{"compound": "As2S3 (arsenious sulfide)", "space_group": "C2/m, #12", "lab value": "As2S3 (amorphous): optical gap = 2.35 eV", "method": "PBE+D3(BJ)", "calculated band gap [eV]": 0.85}
{"compound": "Sn3Ni3Zr2Hf", "space_group": "Imm2, #44", "method": "SevenNet-0 (machine-learned potential)", "energy of formation [eV per atom]": -0.65}
{"compound": "CoRh", "space_group": "Pmmn, #59", "method": "LDA", "lowest optical phonon at the zone centre (negative if imaginary) [cm⁻¹]": 145.3}
{"compound": "tetragonal argentic oxide (001)", "system": "11.5 Å film", "method": "PBEsol", "ionization potential [eV]": 5.90}
{"compound": "CSi3 (11-20)", "space_group": "P3m1, #156", "system": "6.8 Å film", "method": "r²SCAN", "surface energy [J/m²]": 0.93}
{"compound": "CuAl2-type In2Ag (101)", "system": "10.8 Å film", "lab value": "bulk In2Ag (C16, I4/mcm): band gap = 0 eV (a metal, no gap)", "method": "PW91", "calculated band gap [eV]": 0.00}
{"compound": "CrTiO4 (100)", "space_group": "Pmn21, #31", "system": "8.7 Å film", "method": "WC", "electron affinity [eV]": 5.19}
{"compound": "Ge3Sn3N8", "space_group": "R-3m", "method": "PBE", "bulk modulus [GPa]": 180}
{"compound": "Al2In3P2As3", "space_group": "Cm, #8", "system": "germanium incorporated on the indium sublattice (GeIn) (next to 1 As and 3 P), 1 in 9", "method": "LDA", "remark": "doubtful: it includes the strain energy of another functional's geometry", "substitution energy [eV]": 1.13}
{"compound": "WNbSe2Te2", "space_group": "P3m1, #156", "system": "neutral selenium vacancy (VSe) (next to 3 Nb), 24-atom cell, from the pure elements", "method": "SevenNet-l3i5 (machine-learned potential)", "remark": "doubtful: it includes the strain energy of another functional's geometry", "defect formation energy [eV]": 2.06}
{"compound": "α-quartz germanium(IV) oxide (0001)", "space_group": "P3221, #154", "system": "5.7 Å film", "method": "r²SCAN", "ionization potential [eV]": 8.45}
{"compound": "ScSbSe2Te", "space_group": "R3m, #160", "method": "LDA", "volume [Å³ per atom]": 25.7}
{"compound": "CuAu (100)", "space_group": "Pmmn, #59", "system": "8.4 Å film", "method": "MS2", "work function [eV]": 4.81}
{"compound": "WTaCN", "space_group": "Pmm2, #25", "system": "niobium incorporated on the tantalum sublattice (NbTa), 25% Nb", "method": "r²SCAN", "lattice constant a [Å]": 2.859, "lattice constant b [Å]": 2.944, "lattice constant c [Å]": 5.088, "mean distance from the doped site to its 6 nearest neighbours [Å]": 2.244, "change in volume per atom [%]": 0.031}
{"compound": "ScY3O6", "space_group": "R3, #146", "system": "hafnium incorporated on the yttrium sublattice (HfY) (site 3 of 3), 1 in 9", "method": "r²SCAN", "net spin moment of the cell [μB]": 1, "largest spin moment on one atom [μB]": 0.191}
{"compound": "AlInP2 (010)", "space_group": "Cm, #8", "system": "10.0 Å film", "method": "PBE+D3(BJ)", "ionization potential [eV]": 5.50}
{"compound": "La5Sb3", "space_group": "P63/mcm", "system": "Ge substituting for Sb, 1 in 12", "method": "r²SCAN", "density of states within about 0.4 eV of the Fermi level [states/eV per atom]": 0.950}
{"compound": "Al2B2AsP2Sb", "space_group": "P1, #1", "method": "HSE06+D3(BJ)", "calculated band gap [eV]": 0.00}
{"compound": "V2CdZnO7", "space_group": "C2, #5", "method": "SevenNet-0 (machine-learned potential)", "volume [Å³ per atom]": 13.7}
{"compound": "Si5C3Ge2", "space_group": "C2", "system": "(100) surface, 15.3 Å film", "method": "PBEsol", "remark": "doubtful: the cells may differ in a second way, such as a distortion that only some of them made, so their differences needn't come from the stated change", "calculated band gap [eV]": 0.38}
{"compound": "Mo2TaN3", "space_group": "Pmm2, #25", "system": "niobium incorporated on the tantalum sublattice (NbTa), 12.5% Nb", "method": "PBEsol", "density of states within about 0.4 eV of the Fermi level [states/eV per atom]": 0.436}
{"compound": "CrSiTe3", "space_group": "R-3", "lab value": "saturation moment per atom = 0.572 μB (single crystal, 2 K, SQUID magnetometry)", "method": "r²SCAN", "net moment [μB per atom]": 0.60}
{"compound": "Ti4ZrN5 (001)", "space_group": "Immm, #71", "system": "22.9 Å film", "method": "r²SCAN", "density of states within about 0.2 eV of the Fermi level [states/eV per atom]": 0.441}
{"compound": "Si2SnGe", "space_group": "P-4m2", "method": "r²SCAN", "volume [Å³ per atom]": 24.2}